| Crystal | Symmetry | System | Functional | Mean atomic volume [Å³/atom] | observed |
|---|---|---|---|---|---|
| tetragonal MgCdPb2As4 (magnesium cadmium lead arsenide) | I-4 | - | LDA | 28 | - |
| In3As2 | P-3m1 | - | r²SCAN+SOC | 27 | - |
| trigonal In3AlP2As2 | P3m1 | - | HSE06 | 26 | - |
| orthorhombic ordered In0.25Ga0.75P | Pmm2 | - | LDA | 21 | - |
| trigonal ordered In0.5Al0.5N | P3m1 | +1% biaxial strain in the (11-20) plane | PBEsol | 13 | - |
| rhombohedral Ga3AlBP5 | R3m | -0.75% uniaxial strain along [11-20] | PET-MAD-S 1.6+D3(BJ) (machine-learned potential) | 18 | - |
| rhombohedral SrMgSSe | R3m | - | r2SCAN | 24 | - |
| cubic Ta-Hf-W-Mo compound TaHfWMo | F-43m | - | PET-OMAD-S (machine-learned potential) | 17 | - |
| Al2B3N5 | I-4m2 | -1% biaxial strain in the (100) plane | PET-MAD-S 1.6 (machine-learned potential) | 7 | - |
| La5Ag | P4/mmm | +1% biaxial strain in the (110) plane | PBEsol | 31 | - |
| monoclinic ZnCdHgAsI3 | Pm | - | PET-OMAD-S (machine-learned potential) | 35 | - |
| rhombohedral SrZrO3 (strontium zirconium oxide) | R-3c | - | PBEsol | 14 | SrZrO3 (Pnma): volume = 13.79 Å³/atom (diffraction) |